r²SCAN predicts that Nb3B4 (Immm) (-1.6% biaxial strain in the (100) plane) has a V/N of 10.2 Å^3/atom. Measurements on unstrained Nb3B4 (Immm) find a volume of 10.97 Å³/atom (diffraction).
GGA-PBEsol predicts that monoclinic SrMg$_3$SnN$_4$ (Cm) (+2.25% biaxial strain in the (001) plane) has a V/N of 14.3 Å^3/atom.
r²SCAN+D4 gives rock-salt SrO (-2.4% uniaxial strain along [111]) a V/N of 16.9 Å^3/atom. Experiment gives unstrained SrO (Fm-3m) a volume of 17.01 Å³/atom (diffraction).
vdW-DF2 predicts that orthorhombic GaAlSe$_3$ (Cmc2$_1$) has a V/N of 25.8 Å^3/atom.
vdW-DF3-opt2 predicts that cubic HfAuZn$_2$ (F$\bar{4}$3m) has a V/N of 16.5 Å^3/atom.
r²SCAN gives SrO2 (I4/mmm) a V/N of 13.9 Å^3/atom. Measurements on it find a volume of 13.76 Å³/atom (diffraction).
Stillinger-Weber (force field) predicts that orthorhombic ordered Zn$_{0.75}$Cd$_{0.25}$S (Amm2) has a V/N of 23.4 Å^3/atom.
HSE gives monoclinic WAlO$_4$ (C2/m) (-2% biaxial strain in the (001) plane) a V/N of 9.6 Å^3/atom. Experimentally, unstrained WAlO4 (C2/m) has a volume of 9.78 Å³/atom (diffraction).
r²SCAN predicts that fergusonite LaNbO4 (C2/c) (-1.2% biaxial strain in the (001) plane) has a V/N of 13.8 Å^3/atom. Experimentally, unstrained LaNbO4 (C2/c) has a volume of 13.85 Å³/atom (diffraction).
HSE predicts that Mg2Zn2S3Te (Amm2) (at 4 GPa) has a V/N of 22.2 Å^3/atom.
HSE gives orthorhombic BaLaSi$_2$ (Cmcm) a V/N of 29.0 Å^3/atom.
PBEsol+D3(BJ) gives rhombohedral BaZnAsI (R$\bar{3}$m) a V/N of 29.4 Å^3/atom.
r²SCAN gives hexagonal SrTl$_2$P$_2$ (P6$_3$/mmc) a V/N of 27.9 Å^3/atom.
HSE predicts that orthorhombic FeSn$_2$ (Fmmm) has a V/N of 19.9 Å^3/atom. As measured, FeSn2 (I4/mcm) has a volume of 18.92 Å³/atom (295 K, diffraction).
HSE gives monoclinic SnZn$_3$Se$_2$STe (Cm) a V/N of 25.8 Å^3/atom.
mBEEF predicts that tetragonal BaLaCoSe$_4$ (I4mm) has a V/N of 26.4 Å^3/atom.
MACE-MPA-0 (machine-learned potential) predicts that cubic LiYAuTl (F$\bar{4}$3m) has a V/N of 20.8 Å^3/atom.
HSE gives rhombohedral NaBiHf$_2$O$_6$ (R3) a V/N of 13.5 Å^3/atom.
GGA-PBEsol gives tetragonal NaBiTi$_2$O$_6$ (P4mm) a V/N of 12.3 Å^3/atom.
r²SCAN gives Cs2LiGaCl6 (Fm-3m) (at 1 GPa) a V/N of 25.2 Å^3/atom.
GGA-PBEsol predicts that MgTiAuCu (F-43m) has a V/N of 15.5 Å^3/atom.
r²SCAN gives tetragonal Mn$_2$Ni$_3$Cu (P4/mmm) a V/N of 11.5 Å^3/atom.
PBEsol+D3 gives orthorhombic SrCa$_2$Ga$_4$ (Immm) (+3.6% biaxial strain in the (001) plane) a V/N of 26.3 Å^3/atom.
r²SCAN gives CaF2-type CoSi$_2$ (-1% uniaxial strain along [111]) a V/N of 12.5 Å^3/atom. In experiments on unstrained CoSi2 (Fm-3m), the volume is 12.87 Å³/atom (diffraction).
r²SCAN predicts that trigonal AgTlGeBr$_6$ (P312) has a V/N of 33.3 Å^3/atom.
HSE predicts that tetragonal Ag$_2$Ni$_5$ (I4/mmm) (remark: doubtful: the cell isn't fully relaxed) has a V/N of 13.0 Å^3/atom.
PET-OMat-S (machine-learned potential) predicts that Zr2PdAl2 (P4/mbm) has a V/N of 18.6 Å^3/atom.
PET-OMat-S (machine-learned potential) gives Sr2GeO4 (Fddd) a V/N of 16.6 Å^3/atom.
GGA-PBEsol gives AgPS (Pnma) (-2.4% biaxial strain in the (001) plane) a V/N of 19.6 Å^3/atom.
SCAN+rVV10 gives Si2SeS3 (P21) a V/N of 24.0 Å^3/atom.
GGA-PBEsol gives delta-AuSn a V/N of 22.5 Å^3/atom. Measurements on AuSn (P63/mmc) find a volume of 22.35 Å³/atom (diffraction).
GGA-PBEsol gives tetragonal W$_2$Si (I4/mcm) a V/N of 14.3 Å^3/atom.